Simulation summary

Calculations on L12-ordered NiPt3 with GGA-PBEsol yield a bulk modulus of 271 GPa. Calculations on AuCuFe2Sb2 (gold copper iron antimonide) (P-4m2) with GGA-PBE yield a formation energy of 0.19 eV/atom. With PET-MAD-S 1.6 (machine-learned potential), we obtain for HfN (hafnium nitride) (P63/mmc) a volume of 11.5 Å³/atom. Measurements on HfN (Fm-3m) find a volume of 11.53 Å³/atom (diffraction). With GGA-PBE, we obtain for Sb2PAs (P213) a volume of 29.2 Å³/atom. Calculations on Fe6CoNi (Amm2) with r²SCAN yield a magnetic moment of 2.34 μB/atom. Calculations on Cu2Zn3O5 (R3m) with GGA-PBEsol yield a density of states within about 0.2 eV of the Fermi level of 0.542 states/eV per atom. With GGA-PBEsol, we obtain for TiSi (Cmmm) (-1.2% biaxial strain in the (100) plane) a lowest optical phonon at the zone centre (negative if imaginary) of 167.8 cm⁻¹. With r²SCAN, we obtain for SrCdVO4 (I4mm) (remark: doubtful: it includes the strain energy of another functional's geometry) a formation energy of -2.37 eV/atom. With SCAN, we obtain for LaNi2P2 (lanthanum nickel phosphide) (I4/mmm) (-1% uniaxial strain along [110]) (remark: doubtful: it relaxed to a cell whose proportions differ from the given one's by over 8%) a volume of 15.8 Å³/atom. Experimentally, unstrained LaNi2P2 (I4/mmm) has a volume of 15.47 Å³/atom (diffraction). Calculations on TiSO5 (Pnma) (at 6 GPa) with PBEsol0 yield a calculated smallest direct gap of 4.506 eV. Calculations on Pt6AgZn (P4/mmm) (-0.5% uniaxial strain along [100]) with GGA-PBEsol yield a density of states within about 0.2 eV of the Fermi level of 0.774 states/eV per atom, an energy relative to the unstrained cell of 0.149 meV/atom and a uniaxial stress, positive in tension of -0.658 GPa. With GGA-PBEsol, we obtain for ZrNbCN (P4/mmm) (+2.4% biaxial strain in the (001) plane) a density of states within about 0.2 eV of the Fermi level of 0.369 states/eV per atom, a mean Fermi velocity of 7.763 10⁵ m/s, an energy relative to the unstrained cell of 28.26 meV/atom and a mean in-plane stress, positive in tension of 15.69 GPa. With PET-OMat-S+D3(BJ) (machine-learned potential), we obtain for W2Se3Te (P3m1) a volume of 21.0 Å³/atom. With GGA-PBEsol, we obtain for Y2O3 (yttrium oxide) (P21/m) (+0.75% biaxial strain in the (010) plane) a volume of 13.6 Å³/atom. In the lab, unstrained Y2O3 (Ia-3) shows a volume of 14.89 Å³/atom (diffraction). Calculations on Ta2FeNiS2 (tantalum iron nickel sulfide) (Pm) with r²SCAN (remark: doubtful: the gap is so narrow that the bands may be crossed or inverted) yield a calculated smallest direct gap of 0.590 eV. Calculations on MgCdHF3 (Cmcm) (+1.5% biaxial strain in the (001) plane) with HSE06+D3(BJ) yield a calculated band gap of 5.95 eV. Calculations on HfZr2O6 (hafnium zirconium oxide) (Immm) (at 7.5 GPa) with MACE-MPA-0 (machine-learned potential) yield a volume of 10.9 Å³/atom. With MACE-MPA-0 (machine-learned potential), we obtain for Pb2ZrRuO6 (lead zirconium ruthenium oxide) (I4/m) a formation energy of -1.86 eV/atom. Calculations on Cd2Hg2S2TeSe (Pm) (+2.4% uniaxial strain along [001]) with GGA-PBE yield a lattice constant a of 7.611 Å, a lattice constant b of 4.335 Å, a lattice constant c of 7.795 Å, a density of 6.193 g/cm³, a mean distance to the nearest neighbour of 2.645 Å and a shortest distance from Se to its first shell of neighbours of 2.689 Å. With PET-OMAD-S (machine-learned potential), we obtain for fcc Ir a bulk modulus of 386 GPa. In the lab, Ir (Fm-3m) shows a bulk modulus of 370 GPa (polycrystal, 298 K). With DFT-LDA, we obtain for CuAlO2 (copper aluminum oxide) (P4/mmm) a volume of 10.0 Å³/atom. Experimentally, CuAlO2 (R-3m) has a volume of 10.04 Å³/atom (diffraction). Calculations on GaN (gallium nitride) (P63/mmc) with GGA-PBEsol yield a calculated band gap of 1.02 eV. Measurements on GaN (2H, P63mc) find a band gap of 3.39 eV (direct). With vdW-DF2, we obtain for ZrSi2 (Cmcm) (+0.5% biaxial strain in the (001) plane) a density of states within about 0.2 eV of the Fermi level of 0.291 states/eV per atom, an energy relative to the unstrained cell of 0.578 meV/atom and a mean in-plane stress, positive in tension of 0.976 GPa. With GGA-PBEsol, we obtain for SnSi4C5 (P3m1) an electron effective mass of 0.33 m_e. With GGA-PBE, we obtain for Cs2RbF3 (cesium rubidium fluoride) (I4/mmm) a volume of 27.1 Å³/atom. With GGA-PBE, we obtain for delafossite LaCuO2 (+0.75% biaxial strain in the (0001) plane) a volume of 18.5 Å³/atom. Experimentally, unstrained LaCuO2 (R-3m) has a volume of 18.10 Å³/atom (diffraction). Calculations on Ca6As3Br2Cl (P31m) with PBE0@PBE yield a calculated smallest direct gap of 3.125 eV. Calculations on PdNiSi (palladium nickel silicide) (P3m1) with MACE-MPA-0 (machine-learned potential) yield an elastic constant C44 of 49.21 GPa, a Poisson's ratio (Hill average) of 0.370, a longitudinal speed of sound in a polycrystal of 4.958 km/s, a transverse speed of sound in a polycrystal of 2.252 km/s and an elastic Debye temperature of 317.5 K. Calculations on NiZnCr3O8 (nickel zinc chromium oxide) (Cmc21) with r²SCAN yield a magnetic moment of 0.31 μB/atom. Calculations on In3AlB2N6 (Cm) with GGA-PBEsol yield a hole mass (harmonic mean over directions) of 0.386 m_e. With r²SCAN, we obtain for the La-Mn-In compound LaMn4In8 (I4/mmm) a magnetic moment of 1.07 μB/atom. With PBE+D3, we obtain for BiSbSeTe2 (C2/m) (+1.5% biaxial strain in the (100) plane) a volume of 32.9 Å³/atom.